Formula; Symmetry; Case; lab value; Theory; Remark; Result
orthorhombic BaZn2O3; Cmc21; -; -; HISS; -; "band gap calculated with HISS 4.38 eV; theoretical excess of the smallest direct bandgap over the fundamental bandgap at the HISS level 0.00 eV"
tetragonal AgIn2SbTe2; I-4m2; -; -; the study of doping limits (r2SCAN, against HSE06's band edges); -; "n-type dopability limit below the conduction-band minimum (CBM) -0.41 eV; p-type doping limit above the VBM 0.17 eV"
orthorhombic strontium pyroantimonate (Sr2Sb2O7); Imma; La(Sr); -; a hydrogen-like model (on r2SCAN+rVV10's band mass); a hydrogen-like estimate; "E_C − E_D of the dopant (HSE06) 0.03 eV; deepest defect energy level above the VBM or below the CBM, whichever is closer (DFT-HSE06) 0.03 eV"
YbAgS2; I41/amd; -; -; r2SCAN+rVV10; -; magnetization M 0.17 μB/atom
Pd2Sn; Pnma; (100) surface; -; the study of adsorption in HSE06 (starting from r2SCAN's structures); -; "E_ad of H using HSE06 0.00 eV; CO adsorption energy (HSE06) -1.134 eV; HSE06 adsorption energy of H relative to that of CO 1.14 eV"
orthorhombic CuGeON; Pmc21; treated as non-magnetic; -; r2SCANh; -; mean atomic volume 13.2 A^3/atom
orthorhombic Pb2MgO5; Cmcm; -; -; QSGW with the vertex; -; "bandgap E_g (QSGW + vertex) 2.45 eV; vertex-corrected QSGW direct band gap 2.81 eV"
monoclinic Pd6B; C2/c; (001)-oriented surface; -; r²SCAN; -; electron work function 5.01 eV
triclinic Zr23S32; P1; (001)-oriented surface; -; RPBE; -; DFT (RPBE) adsorption energy for N* 0.54 eV
Ti2CuSb3; P-4m2; -; volume 22.18 Å³/atom (diffraction); r²SCAN; -; mean atomic volume 19.8 A^3/atom
rhombohedral CdGa4As4S; R3m; -; -; HSE; -; theoretical band gap 1.23 eV
YB; R-3m; (0001) surface; -; r2SCAN+rVV10; -; electron work function 3.91 eV
Sn3Te2Se; P-3m1; (10-13) surface; -; r2SCAN+rVV10; perhaps lowered by a distortion; surface energy γ 0.34 J/m²
Ba2H2S; P-3m1; -; -; r2SCAN+rVV10; -; formation energy per atom -1.34 eV atom⁻¹
tetragonal Cr2Rh3; I4/mmm; Va(Rh)[0], rhodium chemical potential at its upper limit; -; r2SCAN+rVV10; -; ΔE_f 2.29 eV
monoclinic Fe3Ir8; C2/m; -; -; r2SCAN, for its lowest face; -; "surface energy γ 2.31 J/m²; workfunction ϕ 5.22 eV"
Cu2Ga2TeS3; C2; -; -; HSE; -; "theoretical smallest valence-to-conduction band separation at the same k-point 1.77 eV; bandgap calculated with spin–orbit coupling (SOC) 1.73 eV"
triclinic Pr17Dy6SbO36; P1; -; -; HSE; 4f levels left out; theoretical band gap 4.40 eV
orthorhombic ScVO3; Ibca; -; -; r²SCAN; -; free energy of adsorption ΔG_ads of OH 0.25 eV
VS3; P21/m; scheme: MBD-FI, parts: layers; -; HSE06+TS (on r2SCAN+rVV10's structures); -; exfoliation energy from HSE06 with the Tkatchenko–Scheffler correction 27.7 meV/Å²
Nb3AlC2; P63/mmc; dilute Na solute; -; r²SCAN; -; "Al-site substitutional solution enthalpy of Na 2.13 eV; enthalpy of solution of Na substituting for Al at the solubility limit 2.13 eV; misfit volume of substitutional sodium on the aluminum sublattice 6.4 Å^3"
Hf2V2C3; R-3m; -; -; r²SCAN; -; bulk modulus B_0 226 GPa
trigonal Mg5O(OH)8; P-3m1; -; -; r2SCAN+rVV10; -; "G 44 GPa; Young's modulus 108 GPa"
tetragonal aluminum orthoarsenate (AlAsO4); I-4; -; -; HSE06's gap, shifted by Allen-Heine-Cardona theory (r2SCAN) and a learned potential's expansion (of a structure that only it relaxed); -; 300 K electronic band gap with lattice vibrations treated in r²SCAN 5.45 eV